Calculated properties

When Hf₄Mo₂CN₅ (space group P3̄m1, #164) is calculated with r2SCAN meta-GGA, the calculated VBM–CBM gap is 0.00 eV.
When Mg3ZnO4 (space group P-43m) (-0.5% biaxial strain in the (001) plane) is calculated with HSE06@PBE, the calculated VBM–CBM gap is 4.32 eV.
We ran HSE06@PBE on an ultrathin sheet of Bi₂Te₃ and found that its calculated VBM–CBM gap is 1.37 eV.
We ran DFT (PBEsol) on β-NaS (+1.5% biaxial strain parallel to (112̄0)) and found that its calculated VBM–CBM gap is 1.15 eV.
When Ba2AgSb (space group Fm-3m) (-1.5% biaxial strain in the (001) plane) is calculated with optB88-vdW (remark: doubtful: the gap is so narrow that the bands may be crossed or inverted), the calculated VBM–CBM gap is 0.12 eV.
When Ga₂Al₂GeO₈ (space group Cm, #8) is calculated with HSE06@PBE, the calculated VBM–CBM gap is 4.86 eV.
We ran DFT (PBE) on LiAlTe₂ (space group I4̄2d, #122) and found that its calculated VBM–CBM gap is 2.61 eV.
We ran GLLB-SC on ZrTiO₄ (space group P2₁/m, #11) (at p = 15 GPa) and found that its calculated VBM–CBM gap is 5.21 eV. When ZrTiO4 (alloy, Pbcn) at ambient pressure is measured, the band gap is 3.65 eV (diffuse reflectance at room temperature).
We ran HSE06@PBE on Al₂PAs (space group R3m, #160) (-1.5% biaxial strain parallel to (0001)) and found that its calculated VBM–CBM gap is 1.96 eV.
When Li₂PNbS₆ (space group R3, #146) (uniaxial ε_[11̄00] = +2%, ε⊥ = 0) is calculated with PBE0@PBE, the calculated VBM–CBM gap is 2.17 eV.
When CsPbCl₃ (space group Pm3̄m, #221) (cell parameters taken from CsHgCl₃) is calculated with PBE0, the calculated VBM–CBM gap is 2.49 eV.
When L21 Ni₂MnSn is calculated with TPSS, the calculated VBM–CBM gap is 0.00 eV.
When ScAg₂Cd (space group Fm3̄m, #225) is calculated with DFT-LDA, the calculated VBM–CBM gap is 0.00 eV.
When rocksalt CaS (+2% strain applied along the [001] axis) is calculated with revPBE, the calculated VBM–CBM gap is 2.56 eV. Experiment gives unstrained CaS (Fm-3m) a band gap of 4.41 eV.
We ran PBE0@PBE on InGaAl₂N₄ (space group Ama2, #40) and found that its calculated VBM–CBM gap is 3.65 eV.
We ran HSE06@PBE on SnGeSi₁₄ (space group P4̄2m, #111) and found that its calculated VBM–CBM gap is 0.86 eV.
When LiF (space group Fm-3m) is calculated with DFT-LDA, the calculated VBM–CBM gap is 9.29 eV. In experiments on LiF (Fm-3m), the band gap is 14.0 eV (approximate value).
When ZnHgSSe (space group R3m, #160) (-2% strain applied along the [112̄0] axis) is calculated with HSE06@PBE, the calculated VBM–CBM gap is 1.18 eV.
When an ultrathin sheet of HSnPO₃ (ΔL/L0 = +2.25% along the in-plane direction orthogonal to a shortest lattice vector, other dimensions clamped) is calculated with HSE06@PBE, the calculated VBM–CBM gap is 5.28 eV.
We ran DFT (PBEsol) on Nb₂W₃C₂N₃ (space group Pm, #6) and found that its calculated VBM–CBM gap is 0.00 eV.
When rock-salt NbC (space group Fm-3m) (+1.6% biaxial strain in the (001) plane) is calculated with optB88-vdW, the calculated VBM–CBM gap is 0.00 eV. In the lab, unstrained NbC (Fm-3m) shows a band gap of 0 eV (a metal, no gap).
We ran DFT (PBE) on InF3 (space group Pm-3m) and found that its calculated VBM–CBM gap is 3.70 eV. When InF3 (R-3c) is measured, the band gap is 8.2 eV.
We ran HSE06 hybrid DFT on wurtzite AlN (space group P63mc) (at 10 GPa) and found that its calculated VBM–CBM gap is 5.98 eV. In experiments on AlN (wurtzite, P63mc) at ambient pressure, the band gap is 6.23 eV (direct).
When GaAlSb₂ (space group P4̄m2, #115) (uniaxial ε_[110] = +3%, ε⊥ = 0) is calculated with HSE06 hybrid DFT, the calculated VBM–CBM gap is 0.68 eV.
When Mo₃HfS₈ (space group P6̄m2, #187) is calculated with GFN1-xTB (tight binding) (remark: doubtful: it relaxed to a cell whose proportions differ from the given one's by over 8%), the calculated VBM–CBM gap is 0.55 eV.
When D022 NbAl₃ (+2.4% strain applied along the [001] axis) is calculated with r2SCAN meta-GGA, the calculated VBM–CBM gap is 0.00 eV. Measurements on unstrained NbAl3 (phase not stated) find a band gap of 0 eV (metallic, no gap).
When CdSnO₃ (space group R32, #155) (+1.5% biaxial strain parallel to (112̄0)) is calculated with PBE0@PBE, the calculated VBM–CBM gap is 2.53 eV. Experimentally, unstrained CdSnO3 (perovskite) has a band gap of 3.0 eV.
We ran TPSS on In₂GaP₂As (space group Imm2, #44) and found that its calculated VBM–CBM gap is 0.71 eV.
When W₃ReFe₈ (space group P3m1, #156) is calculated with r2SCAN meta-GGA, the calculated VBM–CBM gap is 0.00 eV.
When La₂RuAlO₆ (space group I4/m, #87) (-0.75% biaxial strain parallel to (001)) is calculated with DFT (PBEsol), the calculated VBM–CBM gap is 0.00 eV.
We ran HSE06@PBE on Ga₃Al₃NAs₅ (space group Pmm2, #25) (+1.6% biaxial strain parallel to (001)) and found that its calculated VBM–CBM gap is 1.08 eV.
When HfZrSi2O8 (space group Pm) is calculated with RPBE, the calculated VBM–CBM gap is 4.13 eV.